First-principles data

Compound, Space group, System, Theory, Remark, Result, measured
trigonal HfSSe, "P3m1, #156", -, rSCAN, -, computed band-gap energy 0.84 eV, -
rhombohedral In2GaBSb4, "R3m, #160", -, DFT (PBE), -, heat of formation 0.19 eV/atom, -
rhombohedral In2SeS, "R3m, #160", -, PBE+D3, -, computed band-gap energy 0.46 eV, -
tetragonal silicon diselenide, "I-42d, #122", on the lattice of GeSe2, DFT (PBE), -, hole eff. mass (directional harmonic avg.) 1.229 m0; G_VRH 12.54 GPa; VRH Young's modulus 28.71 GPa; elastic constant C11 28.84 GPa; elastic constant C12 -3.76 GPa, -
orthorhombic NbReB, "Fmmm, #69", -, DFT (PBEsol), -, heat of formation -0.43 eV/atom, -
cubic boron nitride, "F-43m, #216", at 1.5 GPa, HSE06@PBE, -, computed lowest direct band-gap energy E_dir 10.57 eV, "BN (hexagonal layered, P63/mmc): smallest direct gap = 6.36 eV (film, 300 K, photocurrent excitation spectroscopy)"
LuTaO4, P21, -, MACE-MPA-0 (machine-learned potential), -, "G_VRH 90.99 GPa; VRH Young's modulus 235.6 GPa; Poisson's ratio (Voigt–Reuss–Hill average) 0.294; speed of sound (longitudinal, polycrystalline) 5.639 km/s; aggregate shear-wave velocity VS 3.044 km/s; Debye temperature ΘD from the average sound velocity 443.9 K", -
rhombohedral Fe2CoNi, "R-3m, #166", -, DFT (PBE), -, computed band-gap energy 0.00 eV, -
Heusler MgNi2In, -, -0.75% biaxial strain in the (001) plane, DFT (PBEsol), -, DOS(EF) 0.600 states/eV per atom; mean carrier speed at the Fermi energy 5.876 10⁵ m/s, -
monoclinic Al6Sb5As, "Pm, #6", -, DFT (PBEsol), -, cell volume per atom 28.2 Å³ per atom, -
rhombohedral CSi9, "R3m, #160", -, MACE-MPA-0 (machine-learned potential), -, G_VRH 45.03 GPa; VRH Young's modulus 115.4 GPa; elastic constant C11 149.5 GPa; elastic constant C12 54.63 GPa; elastic constant C13 50.55 GPa; elastic constant C33 183.2 GPa, -
rhombohedral ReCuPt4Ga2, "R-3m, #166", -, r2SCAN meta-GGA, doubtful, cell volume per atom 14.8 Å³ per atom, -